Simulation summary

[DFT (r2SCAN)] Ru5Pt (P-6m2), (11-20) facet, 8.1 Å thick layer: mean distance to the nearest neighbour = 2.556 Å, distance between the film's outermost nuclei = 6.768 Å, shortest distance between two atoms = 2.494 Å
[DFT (PBEsol)] Cu2Al, (001) surface slab, thickness ≈ 8 Å, indexed as {0001} in the underlying hexagonal cell, In substituted for the outermost Al: density of states within about 0.2 eV of the Fermi level = 0.358 states/eV per atom
[mBEEF] PdCu4 (C2/m) (remark: doubtful: it includes the strain energy of another functional's geometry): energy of formation = -0.1 eV/atom
[r2SCAN+D3(BJ)] alpha-MoB2 (P6/mmm), Zr substitutional on Mo, 5.56% Zr doping: density of states within about 0.4 eV of the Fermi level = 0.455 states/eV per atom
[DFT (PBEsol)] PdIn, (001) surface slab, t ≈ 10 Å, outermost In atoms replaced with Al: work function = 4.5 eV
[HSEsol+SOC] YTaGe (P4/nmm): density of states within about 0.2 eV of the Fermi level = 0.837 states/eV per atom
[DFT (PBEsol)] ordered In0.5Ga0.25Al0.25As (I-42m): theoretical widest gap near the Fermi level = 0.263 eV, theoretical gap between filled and empty levels = 0.263 eV
[HISS+SOC] SrYAuSe3, (010) surface slab, approximately 8 Å thick, indexed in the unit cell of the ordered structure: theoretical band gap = 3.0 eV
[DFT (r2SCAN)] Hf3AlN (Cmcm), Cd substitutional on Hf (14-fold site), 1 of 18 replaced: lattice constant a = 3.277 Å, lattice constant b = 11.37 Å, lattice constant c = 8.973 Å, mean distance from the doped site to its 2 nearest neighbours = 2.447 Å, change in volume per atom = 0.573 %
[BEEF-vdW] CaPd7 (Fm-3m), neutral vacancy on the Pd sublattice (next to 12 Pd), 32-atom host supercell, Pd-rich regime: defect formation energy = 1.9 eV
[hybrid DFT (HSE06)] CaRuO3 (P6322): bulk modulus = 120 GPa
[DFT (r2SCAN)] InGa2Al3Sb6 (Cm), neutral In-on-Ga antisite (site 2 of 2), 36-atom cell: mean outward shift of the defect site's first shell of neighbours = 0.130 Å, largest shift of a host atom = 0.143 Å
[DFT (PBEsol)] BaSrCdPBi (Cmc21): bulk modulus = 37 GPa
[DFT (r2SCAN)] UAu2 (P6/mmm), Pt substitutional on Au, 1 of 24 replaced (remark: not the ground state): density of states within about 0.4 eV of the Fermi level = 1.051 states/eV per atom, spin polarisation near the Fermi level = 34.37 %, net spin moment of the cell = 26.96 μB, largest spin moment on one atom = 2.558 μB
[DFT (r2SCAN)] BaYCuNiO5 (P4mm), neutral vacancy on the Y sublattice, calculated in a cell of 36 atoms: mean outward shift of the defect site's first shell of neighbours = 0.189 Å, largest shift of a host atom = 0.227 Å
[hybrid DFT (HSE06)] MgRh6SiAs3 (P-6m2), neutral Mg-on-As antisite, 33-atom cell: density of states within about 0.4 eV of the Fermi level = 0.304 states/eV per atom
[DD-RSH-CAM] CrPS4 (C2/m): theoretical widest gap near the Fermi level = 2.422 eV, theoretical gap between filled and empty levels = 2.422 eV, largest spin moment on one atom = 3.016 μB; vs experiment: optical gap = 1.4 eV (optical absorption edge), ordered moment = 2.8 μB (for Cr, 3 K, neutron powder diffraction)
[hybrid DFT (HSE06)] ordered LaP0.25Sb0.5As0.25 (Cmmm): density of states within about 0.4 eV of the Fermi level = 0.078 states/eV per atom
[r2SCAN+SOC] TiS2I2 (C2/m), sheet, 2 layers: ionization energy = 5.9 eV
[DFT (r2SCAN)] ordered Hg0.5Zn0.5O (I-42d), In substitutional on Hg, 1 of 8 replaced: lattice constant a = 4.976 Å, lattice constant c = 9.341 Å, mean distance from the doped site to its 4 nearest neighbours = 2.100 Å, change in volume per atom = -0.256 %
[MS-B86bl] RbO2F2 (C2/m), (010) surface, 8.8 Å film: electron affinity = 4.9 eV
[DFT (PBEsol)] CaRhBi2 (P4/nmm): bulk modulus = 54 GPa
[hybrid DFT (HSE06)] Ba2WO5 (Pnma), Sc substitutional on W, 1 of 4 replaced: theoretical widest gap near the Fermi level = 1.677 eV, theoretical gap between filled and empty levels = 1.422 eV, net spin moment of the cell = 3 μB, largest spin moment on one atom = 0.955 μB; vs experiment: undoped Ba2WO5 (Pnma): band gap = 3.9 eV (powder, UV-vis diffuse reflectance)
[DFT (LDA)] CuZnBi (F-43m), neutral antisite Zn on the Bi sublattice, calculated in a cell of 24 atoms: density of states within about 0.4 eV of the Fermi level = 0.351 states/eV per atom
[optB88-vdW] Sr2YS3 (P-3m1) (remark: doubtful: it includes the strain energy of another functional's geometry): energy of formation = -2.3 eV/atom
[hybrid DFT (HSE06)] Sc2FeSi2 (C2/m), Al substitutional on Si (3-fold site), 1 of 12 replaced: density of states within about 0.4 eV of the Fermi level = 0.342 states/eV per atom
[DFT (PBEsol)] L12 TiAl3 (Pm-3m), Pt substitutional on Ti, 1 of 8 replaced: density of states within about 0.4 eV of the Fermi level = 0.482 states/eV per atom
[DFT (PBEsol)] PdPtSn (P-62m), Zn substitutional on Sn (next to 6 Pd and 3 Pt), 1 of 9 replaced: substitution energy = 0.5 eV
[DFT (r2SCAN)] Cu3AgHg2Si2S8 (P1): volume = 20 Å³/atom
[DFT (PBEsol)] BiNbO4 (P-1), Si substitutional on O (site 6 of 8), 1 of 16 replaced: substitution energy = 6.5 eV
[optB86b-vdW] ordered GeS0.2Se0.6Te0.2 (R3m), Sn substitutional on Ge (next to 3 S), 1 of 20 replaced (remark: doubtful: it includes the strain energy of another functional's geometry): substitution energy = -0.4 eV
[hybrid DFT (HSE06)] Pb2SnS3 (Imm2): theoretical smallest direct gap = 0.520 eV